r²SCAN+D3(BJ) gives GePSe [P-1] a volume per atom of 23.6 Å3/atom. optB88-vdW predicts that BiSbTe3 [P2/m] (at 0.5 GPa) has a volume per atom of 35.0 Å3/atom. AM05 predicts that Au2AgIn [P4/mmm] has a volume per atom of 18.1 Å3/atom. HSEsol gives La3Y3In3Mg2Al [Imm2] a volume per atom of 27.4 Å3/atom. r2SCAN predicts that BaIrPdO6 [P312] (-0.8% biaxial strain in the (0001) plane) has a volume per atom of 15.1 Å3/atom. PET-OMAD-S (machine-learned potential) gives Ca2AuN [R3m] a volume per atom of 19.4 Å3/atom. As measured, Ca2AuN (Cmcm) has a volume of 19.89 Å³/atom (diffraction). HSE06 predicts that C49-TiSi2 (-2% biaxial strain in the (100) plane) has a volume per atom of 13.6 Å3/atom. In experiments on unstrained TiSi2 (Fddd), the volume is 14.14 Å³/atom (diffraction). PBEsol gives χ-WCo3 (-2% uniaxial strain along [0001]) a volume per atom of 11.0 Å3/atom. As measured, unstrained WCo3 (P63/mmc) has a volume of 11.69 Å³/atom (diffraction). PBEsol gives Au2GeSSe2 [Cmc2_1] a volume per atom of 26.2 Å3/atom. HSE06 predicts that Cd2HgMg2S5 [R3m] has a volume per atom of 24.5 Å3/atom. PET-OMat-S (machine-learned potential) gives In2GaAl2Sb5 [Imm2] a volume per atom of 32.5 Å3/atom. PBEsol predicts that CdAs2 [I4_122] (-1.5% uniaxial strain along [110]) has a volume per atom of 24.3 Å3/atom. rMS-RPBEl predicts that Mg4SnSiO8 [F-43m] has a volume per atom of 10.8 Å3/atom. optB88-vdW predicts that RhCu4 [I4/m] has a volume per atom of 12.4 Å3/atom. PET-OMat-S (machine-learned potential) gives ScRuGa [P-62m] a volume per atom of 16.6 Å3/atom. r2SCAN predicts that TaNbPd2 [P4/mmm] has a volume per atom of 16.1 Å3/atom. PBEsol predicts that PoAlGaTe4 [I-4] has a volume per atom of 31.0 Å3/atom. WC gives wurtzite SiGe a volume per atom of 21.4 Å3/atom. PBEsol gives Ag6BiSb [Pmm2] a volume per atom of 19.2 Å3/atom. r²SCAN+D3(BJ)-ATM predicts that Cu2HgSnSe3Te [Cm] (-1.5% biaxial strain in the (010) plane) has a volume per atom of 25.3 Å3/atom. SCAN gives VW2B2 [P4/mbm] a volume per atom of 10.7 Å3/atom. optPBE-vdW predicts that In4BP4Sb [R3m] (at 3 GPa) has a volume per atom of 24.4 Å3/atom. r2SCAN predicts that Ga2B5As2Sb5 [R3m] has a volume per atom of 19.5 Å3/atom. SOGGA gives BaFe2C2 [I4/mmm] a volume per atom of 13.3 Å3/atom. PBEsol predicts that LuScBiTe [P1] has a volume per atom of 26.5 Å3/atom. PBEsol predicts that Y6Co4NiPd [I4/mmm] (+2.4% uniaxial strain along [100]) has a volume per atom of 18.7 Å3/atom. r2SCAN predicts that Mo3Si2 [P4/mbm] has a volume per atom of 14.2 Å3/atom. PET-OMAD-S (machine-learned potential) predicts that LaZnInGa2 [Imm2] has a volume per atom of 20.8 Å3/atom. r²SCAN+D3(BJ) predicts that AuSeCl [P-1] has a volume per atom of 26.3 Å3/atom. PBEsol gives InAlPSb [P222_1] a volume per atom of 27.0 Å3/atom. HSE06 predicts that ScPd2Ga2 [P-3m1] has a volume per atom of 17.7 Å3/atom. r2SCAN gives W5Al [Cmmm] a volume per atom of 15.7 Å3/atom.